DFT results

Crystal; Symmetry; System; observed; Theory; Remark; Result
CuAlBr4; I-4; on the lattice of CuGaBr4; unstrained CuAlBr4 (P-42c): optical gap 4.39 eV (powder, diffuse reflectance onset); HSE06; -; "computed smallest direct gap 4.223 eV; shear modulus (Hill average) 4.86 GPa; Young's modulus (Hill average) 11.15 GPa; elastic constant C11 9.81 GPa; elastic constant C12 -0.65 GPa; elastic constant C13 5.20 GPa"
hexagonal intermetallic SrIr₂In₉; P6/mmm, hexagonal; biaxially strained by +2.4% in the (112̄0) plane; -; r2SCAN; -; volume 25 Å³/atom
monoclinic Al₂TeS₄; C2/m, monoclinic; using the In₂TeS₄ cell parameters; -; MN12-SX; -; computed smallest direct gap 2.432 eV
orthorhombic LaY₂RhPd₂Sn₃; Amm2, orthorhombic; -; -; LAK; -; "reflectance at 589 nm 46.28 %; refractive index at 589 nm 3.532; extinction coefficient at 589 nm 2.400; refractive index at 193 nm 1.209; extinction coefficient at 193 nm 1.993"
rhombohedral S; R3̄, rhombohedral; biaxially strained by +1.5% in the (0001) plane; "unstrained S (R-3): a = 10.818, c = 4.28 Å; unstrained S (epsilon rhombohedral (S6 rings), R-3): density 2.14 g/cm³"; HSE06+D3; -; "lattice constant a 11.09 Å; lattice constant c 4.493 Å; density 2.004 g/cm³; mean distance to the nearest neighbour 2.045 Å; shortest distance from S to its first shell of neighbours 2.045 Å; longest distance from S to its first shell of neighbours 2.045 Å"
MgSnBi2; P4/mmm; -; -; LDA; doubtful: it includes the strain energy of another functional's geometry; formation energy 0.0 eV/atom
monoclinic In₃Al₂PSb₄; Cm, monoclinic; -; -; HSE06; -; formation energy -0.3 eV/atom
CrPd6Zn; P4/mmm; spins parallel; -; r2SCAN; -; magnetic moment 0.3 μB/atom
Sc4GeSe3; Cmmm; -; -; PBEsol; -; formation energy -1.5 eV/atom
monoclinic AgBa₂Fe₂N₃ (silver barium iron nitride); Cc, monoclinic; -; -; MACE-MPA-0 (machine-learned potential); -; formation energy -0.3 eV/atom
cubic CoTiF₆ (cobalt titanium fluoride); Fm3̄m, cubic; using the MnTiF₆ cell parameters; -; PBEsol; -; "mean distance to the nearest neighbour 1.920 Å; mean distance from the Co site to its 6 nearest neighbours 2.051 Å"
La4PTe3; R-3m; -; -; HSE06; doubtful: it includes the strain energy of another functional's geometry; energy relative to the Cmmm structure 9.02 meV/atom